First-principles data

At the DFT (PBE) level, NaZnSb (P4/nmm) shows an atomic volume of 25.0 Å^3/atom. As measured, it has a volume of 24.61 Å³/atom (diffraction). According to r2SCAN+D4, 4H-SiC (starting from the P63mc structure) has a calculated direct band gap of 3.781 eV. When SiC (cubic, F-43m) is measured, the smallest direct gap is 6.0 eV (300 K).